DFT results

We ran PBE+U on CsHgFeF6 (Imma) and found that its volume per atom is 18.4 Å³ per atom. When PbSnSSe (Amm2) is calculated with r2SCAN+rVV10 (remark: doubtful: it includes the strain energy of another functional's geometry), the enthalpy of formation is -0.56 eV atom⁻¹. When PbZnTe2 (R-3m) is calculated with DFT-PBEsol, the N(E) within ~0.2 eV of E_F is 0.207 states/eV per atom and the average v_F is 6.128 10⁵ m/s. We ran PBE+U on CaCr7O12 (Im-3) and found that its volume per atom is 10.4 Å³ per atom. When ordered LiTa0.5Nb0.5O3 (R-3) (+2.4% [0001] uniaxial strain, lateral dimensions fixed) is calculated with DFT (LDA), the mean distance to the closest neighbouring atom is 1.975 angstrom, the minimum first-shell distance around Nb is 1.977 angstrom and the longest center-to-vertex distance in the Nb coordination polyhedron is 1.977 angstrom. When Hf3MoN4 (Pmn21) (+2.4% [001] uniaxial strain) is calculated with LAK, the N(E) within ~0.4 eV of E_F is 0.354 states/eV per atom. When Pt2Al3 (P-3m1) is calculated with SCAN, the volume per atom is 15.6 Å³ per atom. When potassium cadmium trifluoride (P4/mmm) (at the lattice parameters of KCoF3) is calculated with DFT-PBE, the mean distance to the closest neighbouring atom is 2.214 angstrom and the mean distance between the cadmium site and the 6 closest atoms is 2.049 angstrom. We ran rSCAN on PbCdSe2 (P3m1) (remark: doubtful) and found that its directional harmonic mean hole mass ⟨1/m_h*⟩⁻¹ is 0.636 m_0. We ran DFT-PBE on MoRuSe2Te2 (P2/m) (under an applied pressure of 1 GPa) and found that its volume per atom is 21.6 Å³ per atom. When In2Ge2O5 (P-3m1) is calculated with rev-vdW-DF2, the volumetric mass density is 6.152 g/cm^3, the mean distance to the closest neighbouring atom is 2.252 angstrom, the lattice parameter a is 3.359 angstrom, the lattice parameter c is 12.56 angstrom and the mean distance between the indium site and the 3 closest atoms is 2.091 angstrom. When Al2TeO6 (Cmmm) is calculated with MACE-MPA-0+D3(BJ) (machine-learned potential), the wavenumber of the lowest-lying optical phonon at the Brillouin zone centre (negative if imaginary) is 131.1 1/cm. We ran DFT (LDA) on MoCo2Al (Fm-3m) (remark: without LO-TO splitting) and found that its ω_max(Γ) is 336 1/cm. We ran GFN1-xTB (tight binding) on GaP (R-3m) and found that its wavenumber of the lowest-lying optical phonon at the Brillouin zone centre (negative if imaginary) is 63.84 1/cm. We ran SevenNet-l3i5 (machine-learned potential) on Pb2SnTiO6 (P4/mmm) and found that its enthalpy of formation is -1.82 eV atom⁻¹. We ran DFT-PBEsol on B1 holmium monoarsenide (remark: not the ground state) and found that its N(E) within ~0.2 eV of E_F is 8.500 states/eV per atom, its average v_F is 0.303 10⁵ m/s, its spin polarization around the Fermi energy is -97.25 % and its highest spin moment of any atom is 3.677 μ_B. When CdTe2 (Pa-3) is calculated with MACE-MPA-0+D3(BJ) (machine-learned potential), the enthalpy of formation is -0.21 eV atom⁻¹. In experiments on Ca3GeN (Pm-3m), the volume is 21.53 Å³/atom (diffraction). We ran DFT-PBEsol on Ca3GeN (Pm-3m) and found that its volume per atom is 21.7 Å³ per atom. Experimentally, NbN (NaCl type, Fm-3m) at ambient pressure has a density of 8.4 g/cm³. Experimentally, NbN (P-6m2) at ambient pressure has a = 2.94, c = 2.79 Å (diffraction). When WC-type niobium(III) nitride (under an applied pressure of 10 GPa) is calculated with DFT-PBE, the lattice parameter a is 2.928 angstrom, the lattice parameter c is 2.856 angstrom, the volumetric mass density is 8.370 g/cm^3, the mean distance to the closest neighbouring atom is 2.213 angstrom, the minimum first-shell distance around N is 2.213 angstrom and the longest center-to-vertex distance in the N coordination polyhedron is 2.213 angstrom. Experiment gives MnSi (P213) a formation enthalpy of -14.48 kcal/mol (298 K). We ran r2SCAN+rVV10 on FeSi-type manganese silicide (remark: doubtful: it includes the strain energy of another functional's geometry) and found that its enthalpy of formation is -0.37 eV atom⁻¹. When CaPbAl4S8 (P422) is calculated with HSE06@PBE, the computed band gap E_g is 4.13 eV. When Er4EuZn15 (R-3m) is calculated with PBE+U, the enthalpy of formation is -0.21 eV atom⁻¹. We ran revTPSS on PbSi2C3 (P3m1) and found that its computed direct band gap is 0.977 eV. When ordered InGa0.5Al0.5S3 (R3) (50% unlike-species pairs, R3 ordering) is calculated with HSE06@PBE, the computed band gap E_g is 1.80 eV.